compound & symmetry & system & method & result & lab value \\
\hline
InCuRb$_2$I$_6$ & P1, No. 1 & - & HSE06 & calculated bandgap 1.46 eV & - \\
AlLiSeBr$_2$ & Cc, No. 9 & - & G0W0 from r2SCAN & calculated difference between the direct and fundamental G0W0 band gaps without excitonic effects 0.00 eV & - \\
InPaO4 & I41/amd & - & r2SCAN & average volume per atom 12.4 Å³ per atom & - \\
NaH2P3O6F6 & Pbcn & - & r2SCAN+rVV10 & heat of formation -2.39 eV atom⁻¹ & - \\
TlCuPt2O4 & C2/m & - & r2SCAN+rVV10 & average volume per atom 13.5 Å³ per atom & - \\
Al$_2$BaSi$_2$ & I4/mmm, No. 139 & - & PBEsol & average volume per atom 21.3 Å³ per atom & Al2BaSi2 (Pnma): volume = 23.16 Å³/atom (298 K, diffraction) \\
MnReB & Pnma, No. 62 & ISPIN = 1 & PBE & heat of formation -0.28 eV atom⁻¹ & - \\
yttrium oxybromide & I4/mmm, No. 139 & - & r2SCAN+D3 & heat of formation -3.24 eV atom⁻¹ & - \\
BeK$_2$ICl$_3$ & P2$_1$, No. 4 & - & r2SCAN & magnetization M 0.00 μ_B/atom & - \\
GdZrTaB6 & P63/mmc & - & r2SCAN & bulk elastic modulus 232 GPa & - \\
RbCuHgF6 & F-43m & - & r2SCAN & magnetization M 0.00 μ_B/atom & - \\
LiGdO2 & P21/c & - & PBE & calculated bandgap 3.12 eV & - \\
Ru$_4$MnSi$_3$ & P4/mmm, No. 123 & - & PBE & average volume per atom 12.8 Å³ per atom & - \\
CsCdSbS3 & Ama2 & - & r2SCAN & heat of formation -0.82 eV atom⁻¹ & - \\
barium manganese fluoride & Cmc2$_1$, No. 36 & - & r2SCAN+rVV10 & degree of spin polarisation of a current flowing in the best direction 0.0 %; maximum altermagnetic spin splitting 0.00 eV; average AM spin splitting 0.000 eV; E(lowest non-altermagnetic order) − E(lowest altermagnetic order) -16.1 meV per magnetic atom & - \\
PaO$_2$F & R$\bar{3}$m, No. 166 & - & HSE06 & calculated bandgap 4.47 eV & - \\
CoMn$_4$O$_8$P & I$\bar{4}$m2, No. 119 & - & r2SCAN & maximum atomic magnetic moment μ$_{max}$ 3.97 Bohr magnetons; magnetization 1.23 T; unsigned degree of spin polarisation at E$_F$ 99 %; ferromagnetic stabilization energy relative to the lowest competing magnetic order -184 meV per magnetic atom & - \\
ZrPdIn & P-62c & - & PBE & average volume per atom 19.7 Å³ per atom & - \\
GaMn$_6$Nb$_5$Sc & R3m, No. 160 & - & r2SCAN & D$_{calc}$ 7.34 g/cm^3; formation energy ΔE$_{cp}$ relative to the most competing phases 17 meV per atom; atomization energy per atom 4.60 eV atom⁻¹; electronic DOS g(E$_F$) 0.85 per eV per atom & - \\
MnCo & Pm-3m & transition: Curie & PBE linear response, mean field & Curie temperature T$_C$ in the mean-field approximation (linear-response method) 960 K & - \\
BiPdMn & F$\bar{4}$3m, No. 216 & - & r2SCAN+rVV10 & magnetization M 1.43 μ_B/atom & - \\
hexagonal ZrP & P63/mmc & - & r2SCAN & average volume per atom 18.7 Å³ per atom & ZrP (Fm-3m): volume = 18.30 Å³/atom (diffraction) \\
Ce$_3$LaN & Pm$\bar{3}$m, No. 221 & - & PBE & magnetization M 0.00 μ_B/atom & - \\
Au$_3$RbS$_2$ & P$\bar{3}$m1, No. 164 & - & r2SCAN & D$_{calc}$ 7.26 g/cm^3; formation energy ΔE$_{cp}$ relative to the most competing phases -11 meV per atom; atomization energy per atom 3.33 eV atom⁻¹ & - \\
Al$_2$Fe$_3$Si$_3$O$_{12}$ garnet & - & - & r2SCAN+U & average volume per atom 9.6 Å³ per atom & volume = 9.57 Å³/atom (293 K, diffraction) \\
LiGe2BN4 & Pc & - & DD-r2SCANH with spin-orbit coupling & calculated bandgap 4.97 eV & - \\
ReRu2Rh2Ir3 & Cmmm & - & PBE & calculated bandgap 0.00 eV & - \\
κ-gallium oxide & Pna2$_1$, No. 33 & - & r2SCAN & heat of formation -2.07 eV atom⁻¹ & Ga2O3 (β, monoclinic, C2/m): formation enthalpy = -1089.1 kJ/mol, or -2.2576 eV/atom \\
Ta5Os2B4 & Immm & - & PBE & magnetization M 0.00 μ_B/atom & - \\
vanadium(III) oxyfluoride & Pna2$_1$, No. 33 & - & r2SCAN+rVV10 & average volume per atom 10.6 Å³ per atom & - \\
Mg$_5$Po$_3$Te$_2$ & Cmc2$_1$, No. 36 & - & r2SCAN+rVV10 & D$_{calc}$ 4.74 g/cm^3; formation energy ΔE$_{cp}$ relative to the most competing phases 1 meV per atom; atomization energy per atom 2.99 eV atom⁻¹ & - \\
Re$_2$VB & Cmcm, No. 63 & - & r2SCAN & D$_{calc}$ 14.99 g/cm^3; formation energy ΔE$_{cp}$ relative to the most competing phases 45 meV per atom; atomization energy per atom 6.90 eV atom⁻¹; electronic DOS g(E$_F$) 0.31 per eV per atom & - \\